- HfS2Se2Sn, two-dimensional (2D) nanosheet, in-plane uniaxial ε = -1.5%, ⊥ shortest lattice translation: r2SCAN meta-GGA (remark: doubtful) work function Φ 6.18 eV
- tungsten ditelluride, two-dimensional (2D) nanosheet, in-plane uniaxial ε = -0.8%, ⊥ shortest lattice translation: PW91 computed direct gap E_g,dir 1.080 eV
- ordered AlSe0.5S0.5 [P-6m2], (0001)-plane biaxial strain: +0.8%: HSE06@PBE computed electronic band gap 1.89 eV
- GaN8ScY6 [C2/m], under uniaxial strain of +3% in the [010] direction: r2SCAN+rVV10 computed direct gap E_g,dir 0.986 eV
- rocksalt gallium nitride: DFT (PBEsol) incompressibility 232 GPa; vs lab value: bulk modulus 208 GPa (NaCl type, high-pressure phase, equation-of-state fit, high-pressure X-ray diffraction)
- InTaO2 [R-3m]: PET-OMAD-S (machine-learned potential) (remark: without LO-TO splitting) maximum zone-center phonon frequency (no LO-TO splitting) 535 cm⁻¹
- Ag6STeI2 [C2], -2.25% uniaxial strain along [001]: DFT (PBE) lattice parameter a 7.237 Å, b-axis lattice constant 7.436 Å, length of lattice vector c 9.982 Å, density ρ 6.561 g/cm^3, mean nearest-neighbour (NN) spacing 2.688 Å, shortest Ag nearest-neighbour distance 2.522 Å
- FHg2N [R3m]: DFT (PBE) ΔH_f 0.16 eV/atom
- potassium hexafluoromolybdate(III) [Fm-3m]: r2SCAN meta-GGA largest local spin magnetic moment μ_spin 2.565 μ_B
- PtS2Se2Zr, two-dimensional (2D) nanosheet, uniaxial strain of +1.5% parallel to the shortest primitive vector: MS2 effective mass of electrons 0.41 m₀
- ordered Mg0.25Zn0.75O [P-43m], under uniaxial strain of +1.5% in the [001] direction: rigid-ion Morse (force field) E(ε) − E(0) 0.363 meV per atom, uniaxial stress σ (positive in tension) 0.679 GPa
- MoS4Sn [P-6m2]: PBE+D3(BJ) (remark: without LO-TO splitting) maximum zone-center phonon frequency (no LO-TO splitting) 425 cm⁻¹
- CdPbTi2 [Pmmm], (001)-plane biaxial strain: -0.75%: DFT (PBE) lattice parameter a 3.061 Å, b-axis lattice constant 4.204 Å, length of lattice vector c 6.122 Å, density ρ 8.754 g/cm^3, mean nearest-neighbour (NN) spacing 2.981 Å, shortest Pb nearest-neighbour distance 3.047 Å
- sulfur [P3_121]: PET-MAD-S 1.6+D3(BJ) (machine-learned potential) (remark: without LO-TO splitting) maximum zone-center phonon frequency (no LO-TO splitting) 456 cm⁻¹; vs lab value: S (Fddd): highest zone-centre phonon 477 cm⁻¹ (the highest of the modes with A_g symmetry, below 20 K, by vibrational spectroscopy)
- Co2Cu4PdPt [P4mm], (001)-plane biaxial strain: +0.75%: DFT (PBE) lattice parameter a 2.703 Å, length of lattice vector c 13.97 Å, density ρ 10.95 g/cm^3, mean nearest-neighbour (NN) spacing 2.552 Å, shortest Pt nearest-neighbour distance 2.604 Å, first-shell Pt bond distance (max.) 2.703 Å
- ordered SnS0.5Te0.5 [Pm], (010)-plane biaxial strain: -0.75%: DFT (PBEsol) lattice parameter a 4.408 Å, b-axis lattice constant 4.251 Å, length of lattice vector c 6.158 Å, density ρ 5.743 g/cm^3, mean nearest-neighbour (NN) spacing 2.763 Å, shortest S nearest-neighbour distance 2.629 Å
- CrMoO6, two-dimensional (2D) nanosheet, in the unit cell of WMoO6: DFT (PBE) (remark: doubtful) DOS within ~0.2 eV of E_F 0.170 states/eV per atom
- W2Se3Te, sheet: HSE06 hybrid DFT computed electronic band gap 1.91 eV
- tungsten disulfide, two-dimensional (2D) nanosheet, in-plane uniaxial ε = +1%, ⊥ shortest lattice translation: Stillinger-Weber (force field) E(ε) − E(0) 1.078 meV per atom, uniaxial stress (tension positive) 1.214 N/m
- germanium selenide [P6_3/mmc]: r2SCAN+rVV10 (remark: doubtful: it includes the strain energy of another functional's geometry) energy difference ΔE with respect to the Pnma phase 131.9 meV per atom
- AgCoMo6 [Pm-3], (001)-plane biaxial strain: +0.8%: EAM (force field) average volume per atom 16.2 Å³ per atom
- NbSe4Ti [Pmn2_1]: MACE-MPA-0 (machine-learned potential) lowest ω_opt(Γ) (< 0 if imaginary) 60.07 cm⁻¹
- EuIn2Al2 [Imm2]: LAK average volume per atom 25.4 Å³ per atom
- La3Ni2 [R-3]: r2SCAN meta-GGA computed electronic band gap 0.00 eV
- Al7As6Ga2P3 [Cm], under uniaxial strain of -3% in the [100] direction: GLLB-SC effective mass of electrons 0.35 m₀
- defect chalcopyrite CdGa2Se4 [I-4], -3% biaxial strain in the (001) plane: PET-OMat-S+D3(BJ) (machine-learned potential) E(ε) − E(0) 6.438 meV per atom, mean in-plane stress (negative in compression) -1.411 GPa
- Sb2SiZn [P3m1], under uniaxial strain of +3.6% in the [0001] direction: DFT (PBE) DOS within ~0.2 eV of E_F 0.318 states/eV per atom, E(ε) − E(0) 9.128 meV per atom, uniaxial stress σ (positive in tension) 2.794 GPa
- gallium phosphide [R-3m]: MACE-MPA-0+D3(BJ) (machine-learned potential) average volume per atom 20.0 Å³ per atom; vs lab value: GaP (F-43m): volume 20.24 Å³/atom (diffraction)
- titanium dioxide-II: r2SCAN meta-GGA lattice parameter a 4.546 Å, b-axis lattice constant 5.513 Å, length of lattice vector c 4.894 Å, density ρ 4.325 g/cm^3, mean nearest-neighbour (NN) spacing 1.869 Å; vs lab value: a = 4.531, b = 5.501, c = 4.906 Å (powder, on the paper's own axes), density 4350 kg/m³ (α-PbO2 type, orthorhombic, theoretical (X-ray) density)
- Hf3ZrN4 [C2/m], -3% biaxial strain in the (010) plane: MACE-MPA-0 (machine-learned potential) E(ε) − E(0) 33.80 meV per atom, mean in-plane stress (negative in compression) -16.20 GPa
- CuO5Pb2Tl [P4/mmm]: AM05+U DOS within ~0.2 eV of E_F 0.426 states/eV per atom
- Hf3TiO8 [P-4m2]: PET-OMat-S (machine-learned potential) average volume per atom 11.0 Å³ per atom